When CaZrHf2O7 [C2] (+2% biaxial strain in the (001) plane) is calculated with revM06, the calculated E$_g$^dir is 7.743 eV.

When KMg4Sb3 [R-3m] (+1% biaxial strain in the (0001) plane) is calculated with hybrid DFT (HSE06), the calculated E$_g$^dir is 1.268 eV, the E(ε) − E(0) is 1.624 meV atom⁻¹ and the mean in-plane normal stress in the tension-positive convention is 0.838 GPa.

When MgCd$_2$HgSe$_4$ [No. 121] is calculated with DD-RSH-CAM, the calculated E$_g$^dir is 1.950 eV.

We ran hybrid DFT (HSE06) on Ba$_2$MgSb$_2$ [No. 36] and found that its calculated E$_g$^dir is 1.529 eV.

We ran DFT (PBEsol) on Rb$_2$InScS$_4$ [No. 10] and found that its calculated E$_g$^dir is 1.635 eV.

We ran DFT-LDA on ordered GaTe$_{0.125}$Se$_{0.875}$ [No. 156] (-1.5% strain applied along the [11-20] axis) and found that its calculated E$_g$^dir is 0.377 eV.

When Sc$_2$SeTe$_2$ [No. 166] is calculated with HSE03, the calculated E$_g$^dir is 1.585 eV.

When SnPbScI7 [Cm] is calculated with TASK, the calculated E$_g$^dir is 2.537 eV.

When Cs2AuAs [Cmcm] is calculated with AM05, the calculated E$_g$^dir is 0.963 eV.

When Cu$_2$ZnGeTe$_3$S [No. 8] is calculated with sX-LDA, the calculated E$_g$^dir is 0.510 eV.

When unstrained MoTe2 (P63/mmc) is measured, the smallest direct gap is 1.03 eV (room-temperature photoluminescence). We ran evGW0@PBEsol on 2H-molybdenum ditelluride (applied [1-100]–[0001] shear of +1.5%) and found that its calculated E$_g$^dir is 1.397 eV.

When SrB$_2$C$_2$ [No. 140] is calculated with r2SCANh, the calculated E$_g$^dir is 1.349 eV.

We ran RS-DDH on Al$_3$AsSb$_2$ [No. 119] (-1.5% strain applied along the [001] axis) and found that its calculated E$_g$^dir is 1.436 eV.

When calcium metatantalate (CaTa$_2$O$_6$) [No. 123] (lattice fixed to that of SrTa$_2$O$_6$) is calculated with hybrid DFT (HSE06), the calculated E$_g$^dir is 4.176 eV.

In the lab, unstrained BeTe (zinc blende, F-43m) shows a smallest direct gap of 4.1 eV (300 K, optical reflection). When zinc-blende beryllium telluride (+0.75% strain applied along the [001] axis) is calculated with hybrid DFT (HSE06), the calculated E$_g$^dir is 4.477 eV.

We ran HISS on MgZn$_4$STe$_4$ [No. 82] and found that its calculated E$_g$^dir is 2.841 eV.

When Na$_2$YBiTe$_4$ [No. 10] is calculated with evGW@r2SCAN, the calculated E$_g$^dir is 2.431 eV.

We ran hybrid DFT (HSE06) on BeCu2SiS4 [I-42m] and found that its calculated E$_g$^dir is 2.862 eV.

When TiPt$_2$O$_6$ [No. 162] (lattice fixed to that of HfPt$_2$O$_6$) is calculated with B3LYP, the calculated E$_g$^dir is 2.518 eV.

When ordered AuBr$_{0.5}$I$_{0.5}$ [No. 113] is calculated with r2SCAN+D3(BJ), the calculated E$_g$^dir is 1.886 eV.

As measured, MgBi2O6 (P42/mnm) has a band gap of 1.8 eV (approximate, n-type conducting). We ran hybrid DFT (HSE06) on MgBi$_2$O$_6$ [No. 12] and found that its calculated E$_g$^dir is 1.579 eV.

When Au$_3$TaTe$_4$ [No. 215] is calculated with TPSSh, the calculated E$_g$^dir is 1.904 eV.

When Pb6CdSTe6 [R3m] is calculated with hybrid DFT (HSE06), the calculated E$_g$^dir is 1.034 eV.

When Al6PAs5 [C222] is calculated with OFR2, the calculated E$_g$^dir is 1.566 eV.